## CaRhAs (P213)
DFT-r2SCAN results
density of states within about 0.4 eV of the Fermi level: 0.317 states/eV per atom

## Li2MgSi (F-43m)
WC results
volume: 16.1 Å³/atom

## Cu4ZnHgGe2S2Se6 (Cm), (001) in-plane biaxial strain of -1.5%
SCAN0 results
theoretical band gap: 1.64 eV

## AgSbTe2 (Cmmm)
DFT-PBEsol results
density of states within about 0.2 eV of the Fermi level: 0.410 states/eV per atom
mean Fermi velocity: 8.018 10⁵ m/s

## AuCuZn4 (C2/m)
DFT-r2SCAN results
bulk modulus: 122 GPa

## Co4Pt3Mn2 (C2/m), under biaxial strain of -3.6% in the (001) plane, other dimensions fixed
DFT-HSE06 results
density of states within about 0.2 eV of the Fermi level: 0.303 states/eV per atom
spin polarisation near the Fermi level: -30.67 %
largest spin moment on one atom: 3.771 μB

## Ba4Zr3TiO12 (P4/mmm)
DFT-PBEsol results
mean electron mass: 0.70 m_e

## HgMgSeTe (Pmn21)
DFT-r2SCAN results
mean electron mass: 0.11 m_e

## Ge2SeTe, sheet
DFT-HSE06 results
theoretical band gap: 0.90 eV

## marcasite-type RhN2
DFT (LDA) results
density of states within about 0.2 eV of the Fermi level: 0.541 states/eV per atom

## Hg6Se4TeS (C222), constrained to the Cd6Se4TeS lattice
TPSSh results
theoretical band gap: 0.25 eV

## Ta4Mo3 (I4mm)
EAM (force field) results
remark: without LO-TO splitting
top optical phonon: 211 cm-1

## Mn4AlC2As (P-6m2), spin-paired calculation
DFT-PBEsol results
density of states within about 0.2 eV of the Fermi level: 1.087 states/eV per atom
energy relative to the ferromagnetic start: 99.90 meV per Mn atom

## NbNiAs (P-62m)
PBEsol+SOC results
theoretical band gap: 0.00 eV

## Pb2CdZnSe4 (P3m1)
DFT-HSE06 results
volume: 31.9 Å³/atom

## UIr2 (Fd-3m)
DFT (LDA) results
remark: doubtful
energy of formation: -0.44 eV/atom

## Ti8CuPdZn2 (I4/mmm)
DFT-r2SCAN results
theoretical band gap: 0.00 eV

## Sn2ZrSe5Te (P3m1)
rMS-RPBEl results
remark: doubtful: it includes the strain energy of another functional's geometry
energy of formation: -0.57 eV/atom

## Fe7Co9 (I4/mmm)
DFT-r2SCAN results
density of states within about 0.4 eV of the Fermi level: 1.075 states/eV per atom
spin polarisation near the Fermi level: 15.98 %
largest spin moment on one atom: 2.842 μB

## FeNi7B4 (Cmm2), +4.5% shear strain between [001] and [010]
DFT (LDA) results
theoretical band gap: 0.00 eV

## beta-InSe (P63/mmc), +2.25% shear strain between [11-20] and [1-100]
HSE06+D3 results
theoretical band gap: 1.27 eV
experiment: unstrained InSe (P63/mmc): band gap 1.34 eV (12 K, photoluminescence)

## HfTaCoSi2 (I-4m2)
DFT-PBEsol results
remark: without LO-TO splitting
top optical phonon: 540 cm-1

## Al5AgSeS7 (R3m)
PET-OMat-S (machine-learned potential) results
bulk modulus: 78 GPa

## RbLiSe (P4/nmm), -2.4% uniaxial strain along [100]
PET-OMat-S+D3(BJ) (machine-learned potential) results
energy relative to the unstrained cell: 1.975 meV/atom
uniaxial stress, positive in tension: -1.028 GPa